## BaCdV2O6 (Fm-3m)
r2SCAN results
cell volume per atom: 11.5 Å3/atom

## orthorhombic YbPdZn (Pnma, no. 62)
r2SCAN results
cell volume per atom: 19.2 Å3/atom

## trigonal Cs4BeSeF4 (P3m1, no. 156)
r2SCAN results
formation enthalpy: -2.66 eV per atom

## trigonal SbAsTe3 (P31, no. 144)
r²SCAN+rVV10 results
magnetic moment per atom: 0.00 Bohr magnetons per atom

## SrTi(BO3)2 (P63/m)
r2SCAN results
modulus of elasticity in shear: 43 GPa
modulus of elasticity in tension: 114 GPa

## tetragonal K2OsO2(OH)4 (I4/mmm, no. 139)
r²SCAN+rVV10 results
magnetic moment per atom: 0.00 Bohr magnetons per atom

## monoclinic BaCrF5 (C2/c, no. 15)
r²SCAN+rVV10 results
largest atom-resolved magnetic moment: 2.37 Bohr magnetons
volume magnetization μ0M: 0.00 T
ferromagnetic stabilization energy relative to the lowest competing magnetic order: -2.7 meV per magnetic atom

## triclinic Cr3TiO6 (P1, no. 1)
r²SCAN+U results
cell volume per atom: 10.0 Å3/atom

## Na2GaAlTe4 (I-42m)
HSE06 results
calculated Eg: 1.36 eV

## cubic Na3TeF (Pm-3m, no. 221)
PBE results
cell volume per atom: 21.2 Å3/atom

## double perovskite Sr2CoFeO6 (Fm-3m, no. 225)
r²SCAN+U results
cell volume per atom: 11.3 Å3/atom

## rhombohedral Ag2Pb3Se4 (R-3m, no. 166)
r²SCAN+rVV10 results
ρ: 8.10 g cm⁻³
E_hull (compound itself excluded from the hull): 17 meV per atom
cohesive energy: 3.41 eV per atom

## Zr2N2Te (P-3m1)
PBE results
formation enthalpy: -1.41 eV per atom

## cubic HfRh3B (Pm-3m, no. 221)
r2SCAN results
magnetic moment per atom: 0.00 Bohr magnetons per atom

## triclinic Sn2TaO2F5 (P-1, no. 2)
r²SCAN+rVV10 results
calculated Eg: 3.41 eV

## monoclinic Cs2BiInF6 (C2/m, no. 12)
HSE06 results
calculated Eg: 1.99 eV

## monoclinic Na3BiMg2O6 (C2/m, no. 12)
DD-r²SCANH with spin-orbit coupling results
minimum direct energy gap less the fundamental gap with the dielectric-dependent hybrid DD-r²SCANH: 0.16 eV

## tetragonal Tl2ZnBr4 (P42/mcm, no. 132)
DD-r²SCANH with spin-orbit coupling results
calculated Eg: 4.20 eV

## monoclinic Tl3ScF6 (C2/c, no. 15), non-spin-polarized
r2SCAN results
cell volume per atom: 18.8 Å3/atom

## hexagonal GaTe (P63/mmc, no. 194)
HSE06 results
calculated minimum direct energy gap: 1.50 eV
measured: GaTe (P63/mmc): smallest direct gap = 1.45 eV (film, optical transmission)

## orthorhombic HgIBr (Pna21, no. 33)
r²SCAN+rVV10 results
cell volume per atom: 35.7 Å3/atom

## cubic ZrFeCo4 (F-43m, no. 216)
r2SCAN results
formation enthalpy: -0.15 eV per atom

## tetragonal Cs2Cu3Se3 (P4/nmm, no. 129)
r2SCAN results
ρ: 5.64 g cm⁻³
E_hull (compound itself excluded from the hull): 51 meV per atom
cohesive energy: 3.24 eV per atom
Fermi-level density of states: 0.52 per eV per atom

## orthorhombic Li2Cu2HfS4 (P222, no. 16)
PBE results
magnetic moment per atom: 0.00 Bohr magnetons per atom

## Rb3CrCl5 (C2/c)
r²SCAN+U+rVV10 results
remark: the magnetic order is undecided
largest atom-resolved magnetic moment: 3.41 Bohr magnetons
volume magnetization μ0M: 0.18 T
ferromagnetic stabilization energy relative to the lowest competing magnetic order: 0.0 meV per magnetic atom

## AcAlF6 (R-3m)
r²SCAN0 results
magnetic moment per atom: 0.00 Bohr magnetons per atom

## hexagonal YMgAl4 (P63mc, no. 186)
r2SCAN results
cell volume per atom: 19.3 Å3/atom

## monoclinic Ca4SmO(BO3)3 (Cm, no. 8)
PBE results
formation enthalpy: -2.98 eV per atom

## orthorhombic Na2FeO3 (Cmc21, no. 36)
r2SCAN results
formation enthalpy: -1.62 eV per atom

## rhombohedral Li4SrCaSi2 (R-3m, no. 166)
r²SCAN+rVV10 results
magnetic moment per atom: 0.00 Bohr magnetons per atom

## tetragonal ThSiO4 (I41/a, no. 88)
PBE0 results
calculated minimum direct energy gap: 7.67 eV
ρ: 7.50 g cm⁻³
E_hull (compound itself excluded from the hull): 60 meV per atom
measured: ThSiO4 (tetragonal, I41/amd): density = 6.7 g/cm³ (298 K)

## hexagonal MnPO3F (P63mc, no. 186), gap: HSE06, wavelength: 589, thickness: 500
r²SCAN+rVV10 with independent particles and HSE06's gap, at long wavelengths results
n(0) (IPA): 1.62
static birefringence Δn (IPA): 0.002